Calculations on Bi2GeSe2Te2 (space group I-4m2) with LDA yield a cell length a of 5.929 Å, a lattice parameter c of 11.24 Å, a D_calc of 7.597 g/cc and an average nearest-neighbor distance of 2.853 Å.

Calculations on ordered GeS0.25Se0.5Te0.25 (space group Pm) with r2SCAN+rVV10 yield a ΔE_f of -0.17 eV per atom.

Calculations on LaSc3N4 (space group Pm-3m) (Imma order with 50% unlike pairs) with PBE yield an average volume per atom of 13.6 Å³ per atom.

With PET-OMat-S (machine-learned potential), we obtain for BiNa2O6Sb (space group R3) (biaxial ε_∥ = -1%, (0001) plane) an average volume per atom of 14.2 Å³ per atom.

Calculations on O3RuSr (space group Imma) with PBEsol yield a cell length a of 5.483 Å, a lattice constant b of 7.775 Å, a lattice parameter c of 5.585 Å, a D_calc of 6.603 g/cc, an average nearest-neighbor distance of 2.072 Å and a minimum first-shell distance around Sr of 2.448 Å. As measured, O3RuSr (orthorhombic, Pnma) has a density of 6.484 g/cm³.

With PET-MAD-S 1.6 (machine-learned potential), we obtain for LaO7ScSi2 (space group C2) (biaxial ε_∥ = -3%, (001) plane) an average volume per atom of 12.4 Å³ per atom.

Calculations on ordered Ge0.75Si0.25 (space group P3m1) (strained +1.8% in shear between [1-100] and [0001]) with PET-OMAD-S (machine-learned potential) (remark: without LO-TO splitting) yield a highest Γ-point phonon frequency of 387 1/cm.

With SevenNet-l3i5 (machine-learned potential), we obtain for ordered HgTe0.25Se0.25S0.5 (space group Cm) an average volume per atom of 30.3 Å³ per atom.

With PET-OMAD-S (machine-learned potential), we obtain for hexagonal close-packed Tc (uniaxially strained by +1.2% along [1-100]) an average volume per atom of 14.0 Å³ per atom. As measured, unstrained Tc (P63/mmc) has a volume of 14.30 Å³/atom (diffraction).

With PBE, we obtain for CHf2N3Zr2 (space group Imm2) (biaxial ε_∥ = -1%, (010) plane) a N(E) within ~0.2 eV of E_F of 0.258 states/eV per atom.

With HSE06, we obtain for N2ScY (space group P4/mmm) (uniaxially strained by -1% along [110]) (remark: doubtful: the step to a band edge, which was taken from another method's bands, may not hold here) a calculated minimum direct energy gap of 0.931 eV.

Calculations on ordered Mg0.5Zn0.5S0.5Se0.5 (space group P3m1) with mBJ yield a calculated VBM–CBM gap of 3.29 eV.

With PBE+D3(BJ)+U, we obtain for ordered Mg0.875Zn0.125Se0.75Te0.25 (space group Amm2) a calculated minimum direct energy gap of 1.811 eV.

Calculations on CIn2O3 (space group P6_3/mcm) with MACE-MPA-0 (machine-learned potential) yield an average volume per atom of 16.6 Å³ per atom.

With PBE, we obtain for BiSb5Tl6 (space group P-4m2) (uniaxially strained by -2% along [100]) an average volume per atom of 39.6 Å³ per atom.

With r2SCAN, we obtain for NbO4Y (space group P2_1) (biaxial ε_∥ = -3%, (001) plane) a calculated VBM–CBM gap of 3.14 eV. In experiments on unstrained NbO4Y (monoclinic fergusonite, C2/c), the band gap is 4.56 eV (powder, 300 K, diffuse reflectance).